At the r²SCAN level, Ti2InN in P63/mmc (uniaxial strain ε = -1.5% along [11-20]) shows a mean density of states in a window of roughly ±0.2 eV centred on EF of 0.499 states/eV per atom, an energy difference ΔE with respect to the unstrained lattice of 2.406 meV atom⁻¹ and a uniaxial stress σ (positive in tension) of -3.711 GPa.
At the PW91 level, a free-standing 2D crystal of ordered In0.5Ga0.5S (biaxially strained in plane by -1.5%) (remark: doubtful) shows an IP of 6.56 eV.
At the GGA-PBEsol level, ordered In0.5Al0.5As0.5Sb0.5 in Pmm2 (fixed InAlPSb cell) shows a mean nearest-neighbour distance of 2.534 Å and a mean distance between the arsenic site and the 4 closest atoms of 2.535 Å.
According to GGA-PBE, Li2CuTlAs2 in R3m (pressure: 10 GPa) has a V/N of 17.1 Å^3/atom.
At the DFT-LDA level, Cu in Fm-3m shows a V/N of 11.1 Å^3/atom. When it is measured, the volume is 11.79 Å³/atom (293 K, diffraction).
According to PET-OMAD-S (machine-learned potential), SnSi3 in P-4m2 (remark: without LO-TO splitting) has a highest Γ-point phonon frequency of 453 1/cm.
According to GGA-PBE, ZrTaGe2 in Pmm2 (uniaxial strain ε = -0.8% along [010]) has a mean density of states in a window of roughly ±0.2 eV centred on EF of 0.492 states/eV per atom, an energy difference ΔE with respect to the unstrained lattice of 0.597 meV atom⁻¹ and a uniaxial stress σ (positive in tension) of -1.431 GPa.
At the PBE+U level, GdCuO2 in Ibam shows a cell parameter a of 4.771 Å, a unit-cell edge length b of 19.08 Å and a c of 4.970 Å.
At the GGA-PBEsol level, ScNbC2 in R-3m ((0001) biaxial strain, ε = -1%) shows a strain component in the direction normal to (0001) of 0.617 %.
According to GGA-PBE, a free-standing 2D crystal of ordered SnS0.25Te1.75 has a mean density of states in a window of roughly ±0.2 eV centred on EF of 0.393 states/eV per atom.
At the WC level, Ba3WO6 in R-3 (remark: doubtful: it includes the strain energy of another functional's geometry) shows an E_f of -2.70 eV/atom.
At the GGA-PBE level, GaAlO3 in Cm (-3% equibiaxial strain in (010), other strain components zero) shows a mean nearest-neighbour distance of 1.811 Å, a shortest O–neighbor distance in the first coordination shell of 1.760 Å and a longest center-to-vertex distance in the O coordination polyhedron of 2.075 Å.
At the GW (G0W0 from PBE) level, AlSb in F-43m (+1.6% biaxial strain in the (001) plane) shows a calculated smallest valence-to-conduction band gap at the same k-point of 2.112 eV. In experiments on unstrained AlSb (F-43m), the smallest direct gap is 2.2 eV.
At the MACE-MPA-0 (machine-learned potential) level, potarite (PdHg) in P4/mmm shows an E_f of -0.17 eV/atom. When it is measured, the formation enthalpy is -11.3 kcal/mol.
According to PET-OMAD-S (machine-learned potential), WGeSi in Pm has a V/N of 14.1 Å^3/atom.
According to PET-OMat-S (machine-learned potential), K2IrMoO6 in P4/mmm has a bulk elastic modulus of 162 GPa.
At the GGA-PBEsol level, L12 MnZn3 (alternating spin-up and spin-down (001) planes) shows a net magnetic moment μ of 0.00 Bohr magnetons per atom.
According to GGA-PBE, Pt3Ni4 in Cm (alternating spin-up and spin-down (010) planes) (remark: doubtful) has a mean density of states in a window of roughly ±0.4 eV centred on EF of 1.849 states/eV per atom.
According to GGA-PBEsol, Li4Au2AlPb in R3m has an E_f of -0.46 eV/atom.
At the SevenNet-l3i5 (machine-learned potential) level, rhombohedral GeTe (pressure: 6 GPa) (remark: doubtful; without LO-TO splitting) shows a highest Γ-point phonon frequency of 33 1/cm. In experiments on GeTe (R3m) at ambient pressure, the highest zone-centre phonon is 123 cm⁻¹ (Raman).
According to rev-vdW-DF2, TaSe2 in P63/mmc (remark: doubtful: it includes the strain energy of another functional's geometry) has an E_f of -0.81 eV/atom.
At the PET-OMAD-S (machine-learned potential) level, Cu2ZnHfS4 in I-4 (-1% uniaxial strain along [110]) shows a V/N of 19.2 Å^3/atom.
At the PBE+D3(BJ) level, PdAs2 in I4/mmm shows a calculated band gap of 0.00 eV.
At the GGA-PBE level, MgNiO2 in P3m1 shows a V/N of 9.5 Å^3/atom.
At the PBE+D3(BJ) level, GaTe in P63mc shows a crystallographic density Dx of 5.471 g/cm³, a mean nearest-neighbour distance of 2.560 Å, a cell parameter a of 4.081 Å, a c of 33.21 Å and a mean distance between the tellurium site and the 3 closest atoms of 2.679 Å. When GaTe (monoclinic, C2/m) is measured, the density is 5.44 g/cm³.
According to DFT-LDA, HfSnO4 in Cmmm (-2.25% equibiaxial strain in (001), other strain components zero) has an energy difference ΔE with respect to the unstrained lattice of 18.67 meV atom⁻¹ and an average in-plane stress (tensile positive) of -11.51 GPa.
According to GGA-PBEsol, Zr5SiN8 in R-3m has a calculated smallest valence-to-conduction band gap at the same k-point of 0.802 eV.
According to GGA-PBE, Sr2SbNbO6 in Pmm2 (remark: doubtful: it includes the strain energy of another functional's geometry) has an E_f of -2.24 eV/atom.
According to GGA-PBE, Hf3NbO8 in P-4m2 (-2% biaxial strain in the (001) plane) (remark: doubtful) has an energy difference ΔE with respect to the unstrained lattice of 16.02 meV atom⁻¹.
According to r²SCAN, ordered GaP0.5As0.5 in Pmn21 has a cell parameter a of 3.932 Å, a unit-cell edge length b of 7.867 Å, a c of 5.548 Å, a crystallographic density Dx of 4.748 g/cm³, a mean nearest-neighbour distance of 2.381 Å and a shortest Ga–neighbor distance in the first coordination shell of 2.361 Å.
According to DFT-LDA, rock-salt YTe has a V/N of 27.3 Å^3/atom. As measured, it has a volume of 28.57 Å³/atom (diffraction).
According to GGA-PBEsol, ordered In0.5Al0.5N in P3m1 (remark: without LO-TO splitting) has a highest Γ-point phonon frequency of 707 1/cm.